ordered In0.5Ga0.5Se [P63mc, no. 186], 2D sheet, 3L; SCAN (remark: doubtful); ionization potential: 5.30 eV
CoAuIn2Al2 [R-3m], (11-20) surface, 4.2 Å film; PBEsol (remark: doubtful: it includes the strain energy of another functional's geometry); surface energy: 1.10 J/m²
Mo3SnS8 [P-6m2], neutral Mo vacancy (site 1 of 2), 36-atom cell; rev-vdW-DF2; density of states within about 0.4 eV of the Fermi level: 0.166 states/eV per atom
ordered Cd0.75Zn0.25Se0.5Te0.5 [Cm, no. 8]; PBE; lattice constant a: 14.74 Å; lattice constant b: 4.442 Å; lattice constant c: 7.730 Å; density: 5.439 g/cm³; mean distance to the nearest neighbour: 2.645 Å; β of the conventional cell: 100.2 °
TiAl4, (001) slab, approximately 10 Å thick, {310} in cubic notation, with platinum replacing the outermost aluminum; SCAN; density of states within about 0.2 eV of the Fermi level: 0.682 states/eV per atom
In2GaAs2Sb [Imm2, no. 44], (010) facet, thickness t = 19.3 Å; HSE06+D3(BJ); calculated smallest direct gap: 0.957 eV
Zr [Fm-3m], (001) surface, 11.2 Å film; PBEsol; work function: 3.95 eV [measured: Zr (P63/mmc): work function = 4 eV (polycrystal, preferred literature value)]
Ag; PBEsol; volume: 16.6 Å³ per atom [measured: volume = 17.05 Å³/atom (293 K, diffraction)]